Cs$_4$Cu$_2$AuAg (Pmm2, #25) was studied in MACE-MPA-0 (machine-learned potential) (remark: doubtful: the cell and its end members may not have kept one structure), where its mixing energy relative to Cs$_4$Au$_3$Ag and Cs$_4$Cu$_3$Ag in the Pmm2 structure equals -8.701 meV atom⁻¹.
Within DFT (LDA), ZrV$_2$S$_3$Se$_3$ (P3m1, #156) is found to have a DOS within ~0.2 eV of E$_F$ of 0.483 states/eV per atom, a degree of spin polarisation around E$_F$ of 28.67 % and a largest single-site spin moment (m$_{max}$) of 1.001 Bohr magnetons.
Within r²SCAN+D3(BJ), Pt$_3$Se$_4$Te$_2$ (P3m1, #156) (at 1 gigapascals) is found to have a lowest zone-centre optic mode frequency (negative when imaginary) of 33.92 cm-1.
CaClI (C2/m) (-1.5% uniaxial strain along [001]) was studied in r²SCAN+D3(BJ), where its lowest zone-centre optic mode frequency (negative when imaginary) equals 43.47 cm-1.
Within DFT-HSE06, Sr$_2$PdCu (R3m, #160) is found to have a volume of 32.9 Å³/atom.
Within PBEsol+DMFT, Mn$_3$Pt$_2$ (P4/mmm, #123) (-1% uniaxial deformation along [100]) (remark: not the ground state) is found to have a maximum dynamically screened moment of a d shell in the paramagnetic state of 3.840 Bohr magnetons and a max. instantaneous d moment of 3.957 Bohr magnetons.
ordered In$_{0.2}$Al$_{0.8}$Sb (Cm, #8) was studied in PET-OMat-S+D3(BJ) (machine-learned potential), where its elastic Debye temperature θ$_D$ equals 251.8 K.
ordered Mg$_{0.5}$Hg$_{0.5}$O (R$\bar{3}$m, #166) (-1.2% uniaxial deformation along [0001]) was studied in DFT-r2SCAN, where its volume equals 13.3 Å³/atom.
Within DFT-PBEsol, BaSrMgP$_2$ (Cm, #8) (remark: doubtful) is found to have an average high-frequency dielectric constant of 8.542 and an orientationally averaged refractive index in the long-wavelength limit of 2.923.
Within DFT-PBEsol, TiMoSi (Ima2, #46) is found to have a volume of 14.5 Å³/atom.
Within HISS, CaTl$_2$I$_4$ (C2/m, #12) (ε = -3.6% along [010], all other strain components zero) is found to have a calculated lowest direct bandgap of 3.651 eV.
Ti$_4$TaV$_3$Mn$_2$ (Amm2, #38) (+3% uniaxial deformation along [100]) was studied in DFT (LDA), where its DOS within ~0.2 eV of E$_F$ equals 1.461 states/eV per atom.
Mg$_2$B$_3$ (C2/m, #12) was studied in DFT-HSE06 (remark: doubtful: it relaxed to a cell whose proportions differ from the given one's by over 8%), where its calculated band gap E$_g$ equals 0.00 eV.
In experiments on unstrained AlN (P63mc), the volume is 10.43 Å³/atom (diffraction). Within MEAM (force field), aluminum nitride (Fm$\bar{3}$m, #225) (-1.2% equibiaxial strain in (001)) is found to have a volume of 8.4 Å³/atom.
Within revTPSS, CaMgSeS (Amm2, #38) (remark: doubtful: the cell and its end members may not have kept one structure) is found to have a mixing energy relative to CaMgS$_2$ and CaMgSe$_2$ in the Cmcm structure of 16.96 meV atom⁻¹.
ordered GeS$_{0.5}$Te$_{1.5}$ (Cm, #8) ((001)-plane biaxial strain: +1.6%, cell clamped out of plane) was studied in HSE06+D3(BJ) (remark: doubtful: a control may not isolate what it is meant to, or may not be quite as described), where its calculated band gap E$_g$ equals 0.47 eV.